Calculated properties

According to AM05, GaAlNSb (P2/m, monoclinic) (remark: doubtful: it includes the strain energy of another functional's geometry) has a heat of formation of -0.07 eV/atom.
According to GGA-PBEsol, Co21B6Sn2 (Fm-3m, cubic) has a heat of formation of -0.22 eV/atom.
According to GGA-PBEsol, Na3BrI2 (Cm, monoclinic) (ordered Cm structure with 50% unlike-atom pairs) has a heat of formation of -1.41 eV/atom.
At the TPSS level, NaRuO3 (P21/m, monoclinic) (remark: doubtful: it includes the strain energy of another functional's geometry) shows a heat of formation of -1.17 eV/atom.
At the PET-OMAD-S (machine-learned potential) level, Ti5In11 (P4mm) shows a heat of formation of -0.12 eV/atom.
At the r²SCAN level, MgGe2Sn2O5 (Cm) (remark: doubtful: it includes the strain energy of another functional's geometry) shows a heat of formation of -1.56 eV/atom.
At the r²SCAN level, Li2HgGeS3Se (Cm) shows a heat of formation of -0.85 eV/atom.
According to r2SCAN-L, Zr4NiPt3Ge4 (Pm, monoclinic) (remark: doubtful: it includes the strain energy of another functional's geometry) has a heat of formation of -0.91 eV/atom.
According to GGA-PBEsol, Ti2TaAlIr4Co8 (Fmm2, orthorhombic) has a heat of formation of -0.40 eV/atom.
According to GGA-PBEsol, ordered Na0.75Li0.25GaC (P-6m2, hexagonal) has a heat of formation of 0.36 eV/atom.
At the RPA@r2SCAN level, SbB3N2P2 (P3m1, trigonal) shows a heat of formation of -0.02 eV/atom.
At the AM05 level, Pb3SnS4 (C2/c) (remark: doubtful: it includes the strain energy of another functional's geometry) shows a heat of formation of -0.53 eV/atom.
At the GGA-PBEsol level, Au5Al3 (Cmmm, orthorhombic) shows a heat of formation of -0.30 eV/atom.
At the HSE level, YInRu2O7 (Imma, orthorhombic) (remark: not the ground state) shows a heat of formation of -1.81 eV/atom.
At the PET-OMat-S (machine-learned potential) level, TiNbMoCo (Imm2, orthorhombic) shows a heat of formation of -0.06 eV/atom.
According to r2SCAN+D4, C4H6O2Se2 (P-1, triclinic) has a heat of formation of -0.36 eV/atom.
At the GGA-PBEsol level, YPtSn (F-43m) shows a heat of formation of -1.05 eV/atom.
According to r²SCAN, BaMgF4 (Cmcm) has a heat of formation of -4.04 eV/atom.
According to GGA-PBEsol, NaLi2InF6 (R3, rhombohedral) has a heat of formation of -2.75 eV/atom.
According to r²SCAN, ordered Sc4CNSe1.5S0.5 (C2/m, monoclinic) has a heat of formation of -1.73 eV/atom.
At the BEEF-vdW level, Cs2CuAuC4 (P4/mmm, tetragonal) shows a heat of formation of 0.07 eV/atom.
At the MACE-MPA-0 (machine-learned potential) level, Sr2Ca2SiGe (Imma) shows a heat of formation of -0.49 eV/atom.
In experiments on MnCo2Sn (Fm-3m), the formation enthalpy is -62.5 kJ/mol (give or take 0.029, at 298 K, by direct synthesis calorimetry). According to rSCAN, full-Heusler MnCo2Sn has a heat of formation of -0.18 eV/atom.
According to GGA-PBEsol, Mn2Fe3Ni5 (P4/mmm, tetragonal) has a heat of formation of -0.01 eV/atom.